{"compound": "NdTlMo2O8", "space_group": "P4/nnc", "experimental value": "a = 6.3, c = 9.519 Å (single crystal, 295 K, single-crystal X-ray diffraction)", "method": "DFT-PBEsol", "cell parameter a [Å]": 6.250, "c [Å]": 9.500}
{"compound": "Ta2Ni3", "space_group": "P4/nmm", "system": "vanadium dopant on a tantalum site (10-fold site), site fraction 1/16", "method": "DFT-r2SCAN", "cell parameter a [Å]": 3.131, "c [Å]": 13.59, "mean dopant–neighbour distance over the 10 closest atoms [Å]": 2.519, "ΔV_atom/V_atom [%]": -0.852}
{"compound": "U3Al2Si3", "space_group": "I4cm", "system": "niobium dopant on a uranium site (10-fold site), site fraction 1/12", "method": "DFT-PBEsol", "cell parameter a [Å]": 7.302, "c [Å]": 10.82, "mean dopant–neighbour distance over the 10 closest atoms [Å]": 2.801, "ΔV_atom/V_atom [%]": -2.019}
{"compound": "NbRu3Si2", "space_group": "P4/mmm", "method": "DFT-r2SCAN", "cell parameter a [Å]": 2.914, "c [Å]": 9.499}
{"compound": "TiVO4", "space_group": "P-1", "system": "nitrogen dopant on an oxygen site (site 3 of 4), site fraction 1/24", "method": "DFT-r2SCAN", "cell parameter a [Å]": 3.731, "length of lattice vector b [Å]": 6.345, "c [Å]": 6.446, "mean dopant–neighbour distance over the 4 closest atoms [Å]": 2.060, "ΔV_atom/V_atom [%]": -0.365}
{"compound": "rock-salt AlN", "system": "gold dopant on an aluminum site, site fraction 1/16", "method": "DFT-r2SCAN", "cell parameter a [Å]": 4.089, "mean dopant–neighbour distance over the 6 closest atoms [Å]": 2.171, "ΔV_atom/V_atom [%]": 3.866}
{"compound": "Zr10AlSnSb4", "space_group": "C2", "method": "DFT-r2SCAN", "cell parameter a [Å]": 12.51, "length of lattice vector b [Å]": 11.19, "c [Å]": 5.603}
{"compound": "VIrRh4", "space_group": "Cmmm", "method": "DFT-r2SCAN", "cell parameter a [Å]": 3.796, "length of lattice vector b [Å]": 11.34, "c [Å]": 3.800, "crystallographic density D_x [g/cm^3]": 13.30, "average nearest-neighbor distance [Å]": 2.639, "average distance from Ir to its 12 nearest neighbors [Å]": 2.657}